Calculated properties

ScPt5As (P4/mmm, tetragonal) (at the lattice parameters of ScPt5P) was studied in PBEsol, where its stiffness matrix element C33 equals 374.0 GPa, its stiffness matrix element C44 equals 103.2 GPa, its Poisson's ratio ν_H in the Hill approximation equals 0.335, its isotropic aggregate V_P equals 4.839 km/s, its aggregate shear-wave velocity V_S equals 2.410 km/s and its Debye temperature Θ_D from the average sound velocity equals 324.4 K.
Within PBEsol, TlGaF6 (R-3, rhombohedral) is found to have a stiffness matrix element C33 of 75.86 GPa, a stiffness matrix element C44 of 42.35 GPa, a Poisson's ratio ν_H in the Hill approximation of 0.176, an isotropic aggregate V_P of 3.181 km/s, an aggregate shear-wave velocity V_S of 1.995 km/s and a Debye temperature Θ_D from the average sound velocity of 274.5 K.
Within PBEsol, KLaBr4 (P4/mmm) is found to have a stiffness matrix element C33 of 33.89 GPa, a stiffness matrix element C44 of 6.83 GPa, a Poisson's ratio ν_H in the Hill approximation of 0.305, an isotropic aggregate V_P of 3.130 km/s, an aggregate shear-wave velocity V_S of 1.659 km/s and a Debye temperature Θ_D from the average sound velocity of 172.1 K.
Cs2CdTiO4 (I-4, tetragonal) was studied in r²SCAN, where its stiffness matrix element C33 equals 44.80 GPa, its stiffness matrix element C44 equals 13.08 GPa, its Poisson's ratio ν_H in the Hill approximation equals 0.375, its isotropic aggregate V_P equals 3.625 km/s, its aggregate shear-wave velocity V_S equals 1.619 km/s and its Debye temperature Θ_D from the average sound velocity equals 199.2 K.
Within HSE06, TiPd2O6 (P-31m, trigonal) (at the lattice parameters of ZrPd2O6) is found to have a stiffness matrix element C33 of 211.2 GPa, a stiffness matrix element C44 of 99.76 GPa, a Poisson's ratio ν_H in the Hill approximation of 0.245, an isotropic aggregate V_P of 6.997 km/s, an aggregate shear-wave velocity V_S of 4.064 km/s and a Debye temperature Θ_D from the average sound velocity of 600.8 K.
Within r²SCAN, CoCN2 (P63/mmc, hexagonal) is found to have a stiffness matrix element C33 of 594.0 GPa, a stiffness matrix element C44 of 50.94 GPa, a Poisson's ratio ν_H in the Hill approximation of 0.316, an isotropic aggregate V_P of 7.739 km/s, an aggregate shear-wave velocity V_S of 4.016 km/s and a Debye temperature Θ_D from the average sound velocity of 647.0 K.
MnCoZn2 (I4/mmm, tetragonal) was studied in r²SCAN, where its stiffness matrix element C33 equals 185.0 GPa, its stiffness matrix element C44 equals 92.79 GPa, its maximum local spin moment equals 3.691 Bohr magnetons and its orbital magnetic moment of the most magnetic element equals 0.007 Bohr magnetons.
Within r²SCAN, TaZr4W5 (P4/mmm) is found to have a stiffness matrix element C33 of 227.0 GPa, a stiffness matrix element C44 of 46.09 GPa, a Poisson's ratio ν_H in the Hill approximation of 0.391, an isotropic aggregate V_P of 4.213 km/s, an aggregate shear-wave velocity V_S of 1.781 km/s and a Debye temperature Θ_D from the average sound velocity of 227.3 K.
Within PBEsol, W3Ru4Ti (I4/mmm) is found to have a stiffness matrix element C33 of 403.8 GPa, a stiffness matrix element C44 of 105.3 GPa, a Poisson's ratio ν_H in the Hill approximation of 0.358, an isotropic aggregate V_P of 5.426 km/s, an aggregate shear-wave velocity V_S of 2.549 km/s and a Debye temperature Θ_D from the average sound velocity of 349.9 K.
ZrSiO4 (I41/amd, tetragonal) was studied in PBEsol, where its stiffness matrix element C33 equals 465.4 GPa, its stiffness matrix element C44 equals 103.8 GPa, its Poisson's ratio ν_H in the Hill approximation equals 0.301, its isotropic aggregate V_P equals 8.760 km/s, its aggregate shear-wave velocity V_S equals 4.678 km/s and its Debye temperature Θ_D from the average sound velocity equals 701.1 K. Measurements on it find a C33 of 489.3 GPa (zircon, single crystal, 298 K, nonmetamict), a C44 of 113.3 GPa (zircon), a Poisson's ratio of 0.25 (zircon, 298 K), a longitudinal speed of sound of 8.935 km/s (zircon, single crystal, 298 K, Hill average from single-crystal elastic constants, ultrasonic pulse), a transverse speed of sound of 4.828 km/s (zircon, single crystal, 298 K, Hill average from single-crystal elastic constants, ultrasonic pulse) and a Debye temperature of 718 K (single crystal, from elastic constants, mean sound speed from measured single-crystal elastic constants).
Within PBEsol, Sr2Sc2O5 (P4/mmm, tetragonal) is found to have a stiffness matrix element C33 of 163.9 GPa, a stiffness matrix element C44 of 45.04 GPa and a Poisson's ratio ν_H in the Hill approximation of 0.385.
Within PBEsol, Cd2HgS3 (P3m1) is found to have a stiffness matrix element C33 of 94.69 GPa, a stiffness matrix element C44 of 14.70 GPa, a Poisson's ratio ν_H in the Hill approximation of 0.373, an isotropic aggregate V_P of 3.820 km/s, an aggregate shear-wave velocity V_S of 1.719 km/s and a Debye temperature Θ_D from the average sound velocity of 197.3 K.
Within r²SCAN+rVV10, CaH2Se2 (P-3m1, trigonal) (at the lattice parameters of CaH2S2) is found to have a stiffness matrix element C33 of 49.23 GPa, a stiffness matrix element C44 of 22.03 GPa and a Poisson's ratio ν_H in the Hill approximation of 0.355.
Within PBEsol, Ba2Zr2S5 (P4/mmm) is found to have a stiffness matrix element C33 of 71.42 GPa, a stiffness matrix element C44 of 20.22 GPa, a Poisson's ratio ν_H in the Hill approximation of 0.289, an isotropic aggregate V_P of 4.822 km/s, an aggregate shear-wave velocity V_S of 2.628 km/s and a Debye temperature Θ_D from the average sound velocity of 299.2 K.
Within PBEsol, Pt5AlGe (P4/mmm) (on the lattice of Pt5InGe) is found to have a stiffness matrix element C33 of 239.6 GPa, a stiffness matrix element C44 of 80.00 GPa, a Poisson's ratio ν_H in the Hill approximation of 0.324, an isotropic aggregate V_P of 4.107 km/s, an aggregate shear-wave velocity V_S of 2.094 km/s and a Debye temperature Θ_D from the average sound velocity of 276.5 K.
Within r²SCAN, Al5PtCo2 (I4/mmm, tetragonal) is found to have a stiffness matrix element C33 of 165.4 GPa, a stiffness matrix element C44 of 88.52 GPa, a Poisson's ratio ν_H in the Hill approximation of 0.328, an isotropic aggregate V_P of 5.901 km/s, an aggregate shear-wave velocity V_S of 2.986 km/s and a Debye temperature Θ_D from the average sound velocity of 423.1 K.
Zr3TiIn2C2 (P3m1, trigonal) was studied in r²SCAN, where its stiffness matrix element C33 equals 237.2 GPa, its stiffness matrix element C44 equals 81.99 GPa, its Poisson's ratio ν_H in the Hill approximation equals 0.210, its isotropic aggregate V_P equals 6.058 km/s, its aggregate shear-wave velocity V_S equals 3.669 km/s and its Debye temperature Θ_D from the average sound velocity equals 464.3 K.
Ba6MgAu (I4/mmm, tetragonal) was studied in HSE06, where its stiffness matrix element C33 equals 19.60 GPa, its stiffness matrix element C44 equals 8.29 GPa, its Poisson's ratio ν_H in the Hill approximation equals 0.225, its isotropic aggregate V_P equals 2.312 km/s, its aggregate shear-wave velocity V_S equals 1.377 km/s and its Debye temperature Θ_D from the average sound velocity equals 121.9 K.
Zr4Co2NiZn (R-3m) was studied in r²SCAN, where its stiffness matrix element C33 equals 156.2 GPa, its stiffness matrix element C44 equals 18.22 GPa, its Poisson's ratio ν_H in the Hill approximation equals 0.436, its isotropic aggregate V_P equals 4.701 km/s, its aggregate shear-wave velocity V_S equals 1.586 km/s and its Debye temperature Θ_D from the average sound velocity equals 210.7 K.
Within r²SCAN, Sr2LaTaO6 (R-3) is found to have a stiffness matrix element C33 of 190.0 GPa, a stiffness matrix element C44 of 37.37 GPa, a Poisson's ratio ν_H in the Hill approximation of 0.339, an isotropic aggregate V_P of 5.487 km/s, an aggregate shear-wave velocity V_S of 2.710 km/s and a Debye temperature Θ_D from the average sound velocity of 365.0 K.
Within r²SCAN, TlRbLa2O4 (P-6m2) is found to have a stiffness matrix element C33 of 100.9 GPa, a stiffness matrix element C44 of 16.18 GPa, a Poisson's ratio ν_H in the Hill approximation of 0.332, an isotropic aggregate V_P of 4.098 km/s, an aggregate shear-wave velocity V_S of 2.055 km/s and a Debye temperature Θ_D from the average sound velocity of 255.2 K.
Within PBEsol, Co2Pt2Ni3Al7 (P4/mmm, tetragonal) is found to have a stiffness matrix element C33 of 214.4 GPa, a stiffness matrix element C44 of 117.8 GPa, a Poisson's ratio ν_H in the Hill approximation of 0.343, an isotropic aggregate V_P of 5.730 km/s, an aggregate shear-wave velocity V_S of 2.801 km/s and a Debye temperature Θ_D from the average sound velocity of 405.6 K.
UCo5Si3 (P4/mmm, tetragonal) was studied in PBEsol, where its stiffness matrix element C33 equals 282.8 GPa, its stiffness matrix element C44 equals 127.3 GPa, its Poisson's ratio ν_H in the Hill approximation equals 0.301, its isotropic aggregate V_P equals 5.528 km/s, its aggregate shear-wave velocity V_S equals 2.951 km/s and its Debye temperature Θ_D from the average sound velocity equals 423.9 K.
Within PBEsol, ZrSi2 (P6422, hexagonal) (at the lattice parameters of TaSi2) is found to have a stiffness matrix element C33 of 569.9 GPa, a stiffness matrix element C44 of 87.22 GPa, a Poisson's ratio ν_H in the Hill approximation of 0.269, an isotropic aggregate V_P of 8.336 km/s, an aggregate shear-wave velocity V_S of 4.685 km/s and a Debye temperature Θ_D from the average sound velocity of 638.4 K. Experimentally, unstrained ZrSi2 (Cmcm) has a Poisson's ratio of 0.22 and a Debye temperature of 678 K.